Simulation summary

InGaNAs [P3m1] | DFT (r2SCAN) | cell parameter a: 3.766 Å | c-axis lattice parameter: 6.180 Å | ρ: 5.981 g/cm3 | mean NN distance: 2.137 Å | shortest interatomic distance: 1.954 Å
Nb3S2O2 [Pm] | DFT (PBE) | DOS within ~0.4 eV of EF: 0.413 states/eV per atom
hexagonal germania(0001), 9.5 Å thick | DFT (r2SCAN) | VBM depth below vacuum: 8.63 eV
AuCuSb2 (gold copper antimonide) [#164], (10-10) face, 3.7 Å thick | DFT (PBEsol) | work function φ: 4.11 eV
δ-MoN [P63mc], S substituting for N (site 2 of 2), 1 in 16 | DFT (PBEsol) | DOS within ~0.4 eV of EF: 0.428 states/eV per atom
InAl2P2As(11-20) [#156], 4.0 Å thick | DFT (PBEsol) | E_surf: 0.66 J m-2
AuCu3Sn4 [C2/m], (010) surface, 10.5 Å film | DFT (r2SCAN) | DOS within ~0.2 eV of EF: 0.316 states/eV per atom
Li2ZrTeO6 [#146] | HSE06@PBE | theoretical largest energy gap near the Fermi level: 4.828 eV | theoretical energy separation between the highest filled and lowest empty states: 4.828 eV; vs experiment: band gap 4.06 eV
Sb4SeTe5 [C2/m], sheet, 1 layer | LAK | theoretical Eg (direct): 0.997 eV
InScGa2O6 (indium scandium gallium oxide) [#146] | MACE-MPA-0 (machine-learned potential) | average volume per atom: 11.3 Å³/atom
B2NAs [#115], neutral nitrogen vacancy defect, simulation box of 32 atoms | hybrid DFT (HSE06) | theoretical largest energy gap near the Fermi level: 0.594 eV | theoretical energy separation between the highest filled and lowest empty states: 0.000 eV | net magnetic moment of the simulation cell (spin only): 1 Bohr magnetons | largest single-site spin moment (m_max): 0.092 Bohr magnetons
Sn2ZnO3 [C2/m], (100) surface, 8.9 Å film | DFT (r2SCAN) | mean NN distance: 2.045 Å | slab thickness between the outermost nuclei: 7.663 Å | shortest interatomic distance: 1.963 Å
ordered Sn1.5GeSi0.5N4 [#6] | DFT (PBEsol) (remark: doubtful) | ΔEf: -0.12 eV atom⁻¹
Co2AgCu [P4mm] | DFT (r2SCAN) | total magnetic moment per atom: 0.91 μ_B/atom
CoFe [Imma], (001) surface, 15.9 Å film | DFT (PBEsol) | DOS within ~0.2 eV of EF: 0.762 states/eV per atom | spin polarization near the Fermi level: -58.59 % | largest single-site spin moment (m_max): 2.811 Bohr magnetons
germanium(110), hydrogen-terminated film, 8.1 Å thick | DFT (PBE) | centre-to-centre vertical distance between the film's highest and lowest atoms other than hydrogen: 6.004 Å | closest contact distance among atoms other than hydrogen: 2.470 Å
ordered NiGe0.5Si0.5 [#31] | SevenNet-l3i5 (machine-learned potential) | ΔEf: -0.41 eV atom⁻¹
hafnium germanate [#31], substitutional vanadium on the hafnium site, 1 out of 4 | DFT (PBE) | net magnetic moment of the simulation cell (spin only): 1 Bohr magnetons | largest single-site spin moment (m_max): 1.048 Bohr magnetons
BaNi2As2 (barium nickel arsenide) [#12], (001) face, 3.9 Å thick | DFT (PBEsol) | mean NN distance: 2.430 Å | slab thickness between the outermost nuclei: 2.831 Å | shortest interatomic distance: 2.263 Å
molybdenum disulphide, nanosheet | hybrid DFT (HSE06) | VBM depth below vacuum: 6.37 eV
Ta2O5 [Cmmm], (010) surface, 19.7 Å film | HSE06@PBE | electron affinity: 4.04 eV; vs experiment: Ta2O5 (phase not stated): electron affinity 3.3 eV
TaWSe4 (tantalum tungsten selenide), neutral selenium vacancy defect (next to 1 Ta and 2 W) in a sheet, simulation box of 36 atoms | DFT (PBE) | thickness t measured between outermost atomic centres: 3.643 Å | average outward breathing displacement of the defect's nearest neighbours: -0.138 Å | maximum change in position of a host atom: 0.245 Å
MnP [Pnma], (001) surface, 8.7 Å film | DFT (r2SCAN) (remark: doubtful) | DOS within ~0.2 eV of EF: 1.152 states/eV per atom
PtSeTe(11-20) [#156], 7.8 Å thick | optB88-vdW | E_surf: 1.01 J m-2
ordered In0.5Ga0.5AlO3 [#8] | rSCAN | electron band mass: 0.31 m_0
Cu2ScAlO4 (copper scandium aluminum oxide) [#164], substitutional nitrogen on the oxygen site (next to 1 Cu), 1 out of 16 | SevenNet-l3i5+D3(BJ) (machine-learned potential) | substitutional energy: 4.18 eV
ordered Ga0.25Al0.75P0.25As0.75 [#160], substitutional silicon on the gallium site, 1 out of 4 | DFT (PBE) | substitutional energy: 1.41 eV
NaCl-type cadmium sulphide | DFT (PBEsol) | average volume per atom: 19.7 Å³/atom; vs experiment: CdS (F-43m): volume 24.81 Å³/atom (diffraction)
ordered Sc0.75In0.25N [#166] | PET-MAD-S 1.6 (machine-learned potential) | average volume per atom: 11.6 Å³/atom
ScAlN2 [R-3m], Se substituting for N, 1 in 14 | AM05 (remark: doubtful: it includes the strain energy of another functional's geometry) | substitutional energy: 4.36 eV
ordered GaP0.4As0.4Sb0.2(11-20) [#160], 6.1 Å thick | DFT (PBE) | mean NN distance: 2.435 Å | slab thickness between the outermost nuclei: 5.008 Å | shortest interatomic distance: 2.347 Å
Hf2Zr3CN4 [#8], neutral nitrogen vacancy defect (site 2 of 4), pure-element reservoirs, 30-atom supercell | DFT (PBEsol) | formation enthalpy: 3.42 eV